- zinc-blende boron phosphide: HSE06 calculated smallest direct band-gap energy E_g,dir 4.35 eV, calculated density 3.00 g/cc, E_hull (compound itself excluded from the hull) -303 meV/atom; vs experiment: density 2.9 g/cm³ (cubic, 298 K); BP (F-43m): smallest direct gap 4.25 eV (film, photo- and electroreflectance)
- CsRbS (Pnma): HSE06 calculated smallest direct band-gap energy E_g,dir 3.28 eV, calculated E_g (with SOC) 3.27 eV
- Cu2SiTe4Zn (Pna21): HSE06 calculated smallest direct band-gap energy E_g,dir 1.64 eV, calculated E_g (with SOC) 1.25 eV, calculated density 5.62 g/cc, E_hull (compound itself excluded from the hull) -12 meV/atom; vs experiment: Cu2SiTe4Zn (stannite, I-42m): band gap 1.47 eV (300 K, direct), density 5.77 g/cm³ (300 K, X-ray); Cu2SiTe4Zn (tetragonal, I-42m): band gap 1.47 eV
- BeCN2 (I4122): HSE06 calculated smallest direct band-gap energy E_g,dir 4.30 eV
- Tl4Al6SiS13 (I-4c2): r2SCAN calculated smallest direct band-gap energy E_g,dir 3.64 eV
- AuCrO2 (R-3m): HSE06 calculated smallest direct band-gap energy E_g,dir 2.78 eV, calculated E_g (with SOC) 2.13 eV
- GeMgSr (Pnma): r2SCANh calculated smallest direct band-gap energy E_g,dir 0.64 eV, calculated E_g (with SOC) 0.58 eV, calculated density 3.98 g/cc, E_hull (compound itself excluded from the hull) 12 meV/atom
- zinc-blende ZnO: HSE06 calculated smallest direct band-gap energy E_g,dir 2.41 eV; vs experiment: band gap 3.27 eV (zinc blende)
- Mo2SiS6 (Aem2): HSE06 calculated smallest direct band-gap energy E_g,dir 2.16 eV, calculated E_g (with SOC) 2.00 eV
- lambda-tantala: HSE06 calculated smallest direct band-gap energy E_g,dir 3.75 eV, calculated E_g (with SOC) 3.71 eV; vs experiment: Ta2O5 (Amm2): band gap 4.0 eV (powder, diffuse reflectance); Ta2O5 (phase not stated): band gap 4.0 eV (approximate)
- Ba2BeSb2 (Ibam): HSE06 calculated smallest direct band-gap energy E_g,dir 1.02 eV, calculated E_g (with SOC) 0.71 eV
- ordered Cd0.5Zn0.5Te (P-4m2): r2SCAN+rVV10 calculated smallest direct band-gap energy E_g,dir 1.38 eV
- AuGaO2 (R-3m): HSE06 calculated smallest direct band-gap energy E_g,dir 2.98 eV, calculated E_g (with SOC) 0.95 eV
- ordered Bi2Te1.5Se1.5 (R3m): HSE06 calculated smallest direct band-gap energy E_g,dir 0.63 eV
- calcium orthostannate (Pnma): r2SCAN calculated smallest direct band-gap energy E_g,dir 3.06 eV; vs experiment: Ca2SnO4 (Pbam): band gap 5.05 eV
- Li4Mg9O16Ta2 (R-3m): HSE06 calculated smallest direct band-gap energy E_g,dir 5.73 eV
- Ba2Mg2Sb2Te (R-3m): HSE06 calculated smallest direct band-gap energy E_g,dir 2.18 eV, calculated E_g (with SOC) 1.29 eV
- Cs2YSb4O12F (R-3): HSEsol calculated smallest direct band-gap energy E_g,dir 4.31 eV, calculated density 5.19 g/cc, E_hull (compound itself excluded from the hull) 45 meV/atom
- BCuLi2S5Sn (C2221): r2SCANh calculated smallest direct band-gap energy E_g,dir 2.70 eV, calculated density 3.34 g/cc, E_hull (compound itself excluded from the hull) 54 meV/atom
- Y6PtCl10 (P-1): HSE06 calculated smallest direct band-gap energy E_g,dir 1.25 eV, calculated E_g (with SOC) 1.06 eV
- lanthanum diselenide (P21/c): HSE06 calculated smallest direct band-gap energy E_g,dir 1.23 eV, calculated E_g (with SOC) 0.66 eV; vs experiment: LaSe2 (P21/c): band gap 1.06 eV (film, optical transmission)
- CsF4Gd (Pnma): HSE06 calculated smallest direct band-gap energy E_g,dir 8.96 eV
- AsGeInSi (I212121): HSE06 calculated smallest direct band-gap energy E_g,dir 0.87 eV
- CsF4La (Pnma): HSE06 calculated smallest direct band-gap energy E_g,dir 8.99 eV